Computed values

## Ba₂VInAl₂S₈ in P-42m
r²SCAN results
net magnetization: 0.14 μ_B/atom

## Cd₂PtO₄ in Cmmm, constrained to the Ca₂PtO₄ lattice
GGA-PBEsol results
mean distance to the closest neighbouring atom: 2.119 Å
mean Cd-site bond distance (CN = 6): 2.346 Å

## PtCoAl in P6₃/mmc
r²SCAN results
remark: doubtful
ΔH_f: -0.49 eV/atom

## Ga₄Se₃S in P6₃mc, 6 GPa
HSE06+D3 results
computed VBM–CBM gap: 1.48 eV

## CdHgS2 in Pna21, -1.5% biaxial strain in the (001) plane
r²SCAN results
hole effective mass (harmonic mean over directions): 0.246 m0
E_strained − E_unstrained: 3.298 meV/atom
mean in-plane stress (negative in compression): -1.367 GPa

## CrCoPt6 in P4mm, +1% biaxial strain in the (001) plane
r²SCAN results
relative change in the (001) interplanar spacing: -1.099 %

## ZrHfSnS₆ in P3m1
HSE results
computed direct gap E_g,dir: 2.475 eV

## Hf₂Zr₂S₇Se in P3m1, [0001] axis strained uniaxially by +1%
rev-vdW-DF2 results
hole effective mass (harmonic mean over directions): 0.297 m0
E_strained − E_unstrained: 0.175 meV/atom
stress along the uniaxial loading direction (positive for tension): 0.361 GPa

## B₃AlP₃As in Pmm2
r²SCAN+rVV10 results
ΔH_f: -0.29 eV/atom

## Ta₉Ir in C2/m
PET-OMat-S (machine-learned potential) results
ΔH_f: -0.17 eV/atom

## HfNb₂MoC₄ in C2/m, [001] axis strained uniaxially by -1.5%
GGA-PBEsol results
DOS near E_F (about ±0.2 eV): 0.410 states/eV per atom
E_strained − E_unstrained: 3.485 meV/atom
stress along the uniaxial loading direction (positive for tension): -6.678 GPa

## Ta₂Ir₅RuSi₄ in I4/mmm
HISS results
mean atomic volume: 13.5 Å3/atom

## AgMgPS₂O₂ in C2
GGA-PBEsol results
remark: doubtful
hole effective mass (harmonic mean over directions): 1.504 m0

## Ag3Ga2 in P-3m1
GGA-PBEsol results
ΔH_f: 0.04 eV/atom

## Pd₂In₃ in P-3m1
r²SCAN results
ΔH_f: -0.55 eV/atom
observed: formation enthalpy -285 kJ/mol (at 300 K, by direct drop calorimetry)

## HfZrSi₂ in P4/mmm
GGA-PBEsol results
softest optical mode frequency at q = 0 (negative if unstable): 93.46 cm^-1

## SnMoSe4 in I41md
r²SCAN results
ΔH_f: -0.27 eV/atom

## MgCd₃Zn₆S₁₀ in Pm
HSE results
computed direct gap E_g,dir: 2.710 eV

## URh₂Pb₂ in I4/mmm
HISS results
DOS near E_F (about ±0.4 eV): 0.332 states/eV per atom
maximum atom-resolved spin moment: 2.964 Bohr magnetons

## CB4Cl6O in R3m, at 1.5 GPa
HSE06+D3 results
computed VBM–CBM gap: 5.32 eV

## Sr2MgRhO6 in R-3
r²SCAN results
mean atomic volume: 12.1 Å3/atom

## BaEr2CuO5 in Immm
r²SCAN results
ΔH_f: -2.90 eV/atom

## LuScH4F2 in I4/mmm, on the lattice of LuAlH4F2
GGA-PBEsol results
effective mass of electrons: 0.64 m0

## Pb₃CdSe₄ in P4/mmm, +2% biaxial strain parallel to (100)
LDA results
mean atomic volume: 26.7 Å3/atom